DFT results

formula  space group  case  method  remark  result  expt.
palladium platinum germanide (PdPtGe)  F-43m, no. 216  -  PBEsol+DMFT  -  largest lasting moment of a d shell in the paramagnet 0.024 μB; largest instantaneous moment of a d shell 0.748 μB; mass enhancement of the quasiparticles 1.015  -
GaPO4  I-4, no. 82  -  DFT-r2SCAN  -  volume 15.0 Å³ per atom  GaPO4 (P3121): volume = 12.60 Å³/atom (173 K, diffraction)
ordered In0.5Al0.5P0.25As0.75  P3m1, no. 156  +1.2% equibiaxial strain in (10-10)  DFT-r2SCAN  -  lowest optical phonon at the zone centre (negative if imaginary) 43.78 cm⁻¹  -
MgHfO3  R3c  -  DFT-PBEsol  -  energy of formation -3.30 eV per atom  -
Ru5IrNi3 intermetallic  P31m, no. 157  -  r2SCAN+rVV10  -  density of states within about 0.2 eV of the Fermi level 1.341 states/eV per atom  -
hafnium tin platinum sulfide (HfSn2PtS8)  C2/m, no. 12  -  DFT-PBEsol  -  bulk modulus 41 GPa  -
galena (PbS)  Fm-3m, no. 225  -1% equibiaxial strain in (111)  DFT (LDA)  -  volume 24.8 Å³ per atom  unstrained PbS (Fm-3m): volume = 25.98 Å³/atom (200 K, diffraction)
W2MoNi  P4/mmm  -  DFT-PBEsol  -  elastic constant C13 257.4 GPa; elastic constant C33 326.2 GPa; elastic constant C44 151.2 GPa; Drude plasma energy (mean over directions) 7.227 eV; Drude plasma energy (in the basal plane) 7.290 eV; Drude plasma energy (along c) 7.098 eV  -
InAl2NAs2  Immm, no. 71  -  DFT-HSE06  -  theoretical band gap 0.00 eV  -
copper sulfide (CuS)  P6_3mc, no. 186  +2.4% equibiaxial strain in (0001)  DFT-r2SCAN  -  volume 17.6 Å³ per atom  unstrained CuS (P63/mmc): volume = 17.01 Å³/atom (diffraction)
Cs2H2FCl3  Fmm2  -  DFT-HSE06  -  theoretical band gap 6.15 eV  -
AlSCl  P3m1, no. 156  under uniaxial strain of +1.5% in the [1-100] direction, other dimensions fixed  rVV10  -  energy relative to the unstrained cell 1.436 meV/atom; uniaxial stress, positive in tension 1.293 GPa  -
ordered Zr0.5Ti0.5Se2  P2/m, no. 10  [010] axis strained uniaxially by -3%  rVV10  -  density of states within about 0.2 eV of the Fermi level 0.215 states/eV per atom; energy relative to the unstrained cell 6.666 meV/atom; uniaxial stress, positive in tension -2.965 GPa  -
strontium zinc oxide (SrZnO2)  Pnma, no. 62  at 12 gigapascals  DFT-PBEsol  -  theoretical smallest direct gap 2.221 eV  SrZnO2 (Pnma): band gap = 3.95 eV (nanostructure, optical absorption edge)
CdSbO2I  P2_1/m, no. 11  -  DFT-r2SCAN  -  energy of formation -1.22 eV per atom  -
magnesium vanadium oxide (Mg2VO3)  Immm, no. 71  -  WC  -  largest spin moment on one atom 2.189 μB  -
scheelite-type CaMoO4  I4_1/a, no. 88  +3% equibiaxial strain in (110)  DFT-HSE06  -  theoretical smallest direct gap 4.811 eV  unstrained CaMoO4 (tetragonal scheelite, I41/a): band gap = 3.79 eV (powder, UV-vis diffuse reflectance)
zinc-blende InSb  F-43m  +1.2% uniaxial strain along [001]  DFT-HSE06  -  theoretical band gap 0.24 eV  unstrained InSb (zincblende, F-43m): band gap = 0.17 eV (300 K)
ordered Mg0.5Zn0.5CN2  R-3m, no. 166  SL with (m, n) = (1, 1)  PET-OMAD-S (machine-learned potential)  -  elastic constant C44 3.06 GPa; Poisson's ratio (Hill average) 0.400  -
AuInSn intermetallic  Ima2, no. 46  -  r2SCAN+rVV10  -  density of states within about 0.2 eV of the Fermi level 0.400 states/eV per atom  -
Ag2Ni3In intermetallic  R-3m, no. 166  -  DFT-r2SCAN  doubtful  resistivity at 300 K 23.2 μΩ cm  -
SrCdSn  P63mc  -  WC  -  lowest optical phonon at the zone centre (negative if imaginary) 72.28 cm⁻¹  -
ordered NaCl0.75Br0.25  Pm-3m, no. 221  -  AM05  -  mean electronic relative permittivity 2.572; long-wavelength refractive index (mean over directions) 1.604; birefringence (extraordinary less ordinary index) 0.000  -
BiAsSe3  R3m, no. 160  at 2 gigapascals  LDA (VWN)  -  theoretical smallest direct gap 0.310 eV  -